When Li2MnO6Te (R3) (ferromagnetic alignment) is calculated with GGA-PBEsol, the maximum spin magnetic moment on a single atom is 2.650 Bohr magnetons.
We ran WC on γ-Ni2O4Si (ε_[111] = -0.5%, uniaxial) and found that its maximum spin magnetic moment on a single atom is 1.559 Bohr magnetons. In the lab, unstrained Ni2O4Si (Pnma) shows an ordered moment of 2.08 μB (for Ni, 2 K, neutron powder diffraction).
When Ir7Ni (Fm-3m) is calculated with DFT-LDA (remark: doubtful: the smearing may have much effect on the result), the maximum spin magnetic moment on a single atom is 0.459 Bohr magnetons.
When As2CuMg2O8 (P-1) is calculated with r²SCAN, the maximum spin magnetic moment on a single atom is 0.672 Bohr magnetons.
We ran MS-B86bl on Mn3Si4 (I4/mmm) (ferromagnetic (110) sheets with alternating magnetization) (remark: doubtful) and found that its maximum spin magnetic moment on a single atom is 0.021 Bohr magnetons.
When wolframite-type MnMoO4 (with the lattice vectors of MgMoO4) is calculated with GGA-PBEsol, the maximum spin magnetic moment on a single atom is 4.142 Bohr magnetons.
When CrS3Si (R-3) is calculated with PBE0 (remark: not the ground state), the maximum spin magnetic moment on a single atom is 3.121 Bohr magnetons.
We ran HSE on B4UW (Cmmm) (+1% (001) biaxial strain) (remark: doubtful) and found that its maximum spin magnetic moment on a single atom is 1.673 Bohr magnetons, its ΔE vs. the undeformed cell is 3.424 meV/atom and its average of the two in-plane principal stresses (tension taken as positive) is 4.947 GPa.
We ran r²SCAN on VMo3SSe7 (P3m1) and found that its maximum spin magnetic moment on a single atom is 1.167 Bohr magnetons.
When Co7Ta (Fm-3m) is calculated with HSE, the maximum spin magnetic moment on a single atom is 1.887 Bohr magnetons.
We ran HSE on Mg2MnSe3 (Imm2) (external pressure of 4 GPa) and found that its maximum spin magnetic moment on a single atom is 4.436 Bohr magnetons.
We ran r²SCAN on FeNb2O6 (P4_2/mnm) and found that its maximum spin magnetic moment on a single atom is 3.602 Bohr magnetons. Experimentally, FeNb2O6 (Pbcn) has an ordered moment of 3.87 μB (for Fe, 4.2 K).
We ran r²SCAN+rVV10 on F6HgMn (C2/m) and found that its maximum spin magnetic moment on a single atom is 2.784 Bohr magnetons.
When S3Sn2Te3V (P3m1) is calculated with HSE12, the maximum spin magnetic moment on a single atom is 1.948 Bohr magnetons.
When AgInMnTe3 (Cm) (ferromagnetic alignment) is calculated with TASK, the maximum spin magnetic moment on a single atom is 4.409 Bohr magnetons.
We ran GGA-PBEsol on LiMnAs (P4/nmm) (+0.5% biaxial strain in the (100) plane) and found that its maximum spin magnetic moment on a single atom is 3.449 Bohr magnetons, its ΔE vs. the undeformed cell is 0.229 meV/atom and its average of the two in-plane principal stresses (tension taken as positive) is 0.551 GPa. As measured, unstrained LiMnAs (tetragonal, antiferromagnetic, P4/nmm) has an ordered moment of 3.72 μB (for Mn, 1.6 K, neutron powder diffraction).
When K3CeAs2S8 (P21/c) is calculated with HSEsol, the maximum spin magnetic moment on a single atom is 0.975 Bohr magnetons.
When IrF4 (Fdd2) (at 2.5 GPa) is calculated with DFT-LDA (remark: doubtful: the smearing may have much effect on the result), the maximum spin magnetic moment on a single atom is 0.684 Bohr magnetons.
When F6MoPb (I4/m) is calculated with HSE, the maximum spin magnetic moment on a single atom is 1.283 Bohr magnetons.
We ran SCAN0 on Cl6GeKV (C2) (ferromagnetic alignment) and found that its maximum spin magnetic moment on a single atom is 1.900 Bohr magnetons.
When BrCsFeI2 (C2/m) (up-up-down spin configuration) is calculated with r²SCAN, the maximum spin magnetic moment on a single atom is 3.408 Bohr magnetons and the relative energy ΔE (FM start = 0) is -0.849 meV per Fe atom.
When KRuO3 (P21/c) (+0.5% biaxial strain in the (001) plane) is calculated with r²SCAN, the maximum spin magnetic moment on a single atom is 0.492 Bohr magnetons, the ΔE vs. the undeformed cell is 0.162 meV/atom and the average of the two in-plane principal stresses (tension taken as positive) is 0.289 GPa.
When AsF6IrO2 (Cmmm) is calculated with r²SCAN+D3(BJ), the maximum spin magnetic moment on a single atom is 1.270 Bohr magnetons.
When Cr3AgO8 (C2/m) is calculated with AM05, the maximum spin magnetic moment on a single atom is 2.356 Bohr magnetons.
When F5MgV (C2/c) (with the lattice vectors of MgInF5) is calculated with r²SCAN, the maximum spin magnetic moment on a single atom is 1.869 Bohr magnetons.
When AlCr2O6Y (R3) (R3-type order, 100% pairs of dissimilar atoms) is calculated with GGA-PBEsol, the maximum spin magnetic moment on a single atom is 2.517 Bohr magnetons.
When trirutile O6Ta2V (+2% equibiaxial strain in (100), other strain components zero) is calculated with HSE (remark: not the ground state), the maximum spin magnetic moment on a single atom is 2.587 Bohr magnetons.
We ran PBEsol+SOC on Ag2Br6Mo (R-3) and found that its maximum spin magnetic moment on a single atom is 1.816 Bohr magnetons and its largest orbital moment magnitude on any atom is 0.063 Bohr magnetons.
We ran r²SCAN+rVV10 on MoPt2Se8V (P2/m) and found that its maximum spin magnetic moment on a single atom is 1.609 Bohr magnetons.
When S8SnVW2 (Imm2) (-2.25% equibiaxial strain in (010), other strain components zero) is calculated with HSE12s, the maximum spin magnetic moment on a single atom is 1.624 Bohr magnetons.
When O8U3 (Cmmm) (+0.75% (010) biaxial strain) is calculated with GGA-PBEsol, the maximum spin magnetic moment on a single atom is 0.620 Bohr magnetons, the ΔE vs. the undeformed cell is 2.060 meV/atom and the average of the two in-plane principal stresses (tension taken as positive) is 2.754 GPa.
When molysite (Cl3Fe) (R-3) is calculated with r²SCAN (remark: not the ground state), the maximum spin magnetic moment on a single atom is 3.990 Bohr magnetons. When it is measured, the ordered moment is 4.3 μB (for Fe, at 4.2 K, by neutron diffraction).